Calculated properties

Sc2Co [I4/mcm] by revPBE+D3 => cell parameter a 6.189 Å, lattice constant c 5.511 Å; vs lab value: a = 6.374, c = 5.616 Å (CuAl2 type)
gold iodide AuI [P4$_2$/ncm] by DFT-HSE06 => cell parameter a 4.832 Å, lattice constant c 14.123 Å; vs lab value: a = 4.35 Å (AuI type, tetragonal)
intermetallic LuAu$_2$ [I4/mmm] by DFT-PBEsol => V/N 19 Å³ per atom
barium nickel tantalum oxide Ba$_3$NiTa$_2$O$_9$ [P-3m1] by r²SCAN+rVV10, corrected for spin-orbit coupling => formation energy from the elements -3.1 eV atom⁻¹
tetragonal cerium copper silicide CeCu2Si2 [I4/mmm, #139] by DFT (LDA) => bulk modulus K 138 GPa; vs lab value: bulk modulus 125 GPa
molybdenum germanide Mo$_5$Ge$_3$ [P6$_3$/mcm] by AM05 => V/N 15 Å³ per atom
Ta$_2$AlC MAX phase by rVV10 (remark: the same as without the splitting, since it is a metal in rVV10) => ω$_{max}$(Γ) with LO-TO splitting 641 cm⁻¹
lutetium iron oxide LuFe$_2$O$_4$ [R-3m] by PBE+D3 (remark: D3 may have made this false; in its own antiferromagnetic order) => total magnetic moment per atom 0.0 μB/atom; vs lab value: net moment 0.414 μB/atom (a saturated moment, from the magnetisation)
LaPO$_4$ [P2$_1$/c], at the r2SCAN+rVV10 geometry by DFT-r2SCAN => high-frequency dielectric constant 3.36
B2 ScPt [Pm-3m] by r²SCAN+D3 => formation energy from the elements -1.3 eV atom⁻¹; vs lab value: formation enthalpy -209.6 kJ/mol
Ba$_2$V$_4$Te$_3$O$_{18}$ [C2/c] by B3LYP (remark: it relaxed far from the starting structure) => cell parameter a 20.670 Å, lattice parameter b 5.953 Å, lattice constant c 14.966 Å, lattice parameter β 99.44 °
bismuthinite (Bi$_2$S$_3$) by PET-MAD, harmonic, on a structure that the potential relaxed and DFT didn't (remark: without LO-TO splitting) => maximum zone-center phonon frequency (no LO-TO splitting) 298 cm⁻¹